DFT results

We ran DFT-LDA on fergusonite LaNbO4 [C2/c] and found that its mean atomic volume is 13 Å³/atom. Measurements on LaNbO4 (C2/c) find a volume of 13.85 Å³/atom (diffraction).
We ran DFT-LDA on MgZnO2 [P-6m2] (-1% biaxial strain in the (0001) plane) and found that its mean atomic volume is 11 Å³/atom.
We ran DFT (PBE) on rock-salt KBr [Fm-3m] and found that its mean atomic volume is 38 Å³/atom. Experimentally, KBr (Fm-3m) has a volume of 35.94 Å³/atom (diffraction).
When LiLa3 intermetallic [Pm-3m] is calculated with AM05, the mean atomic volume is 32 Å³/atom.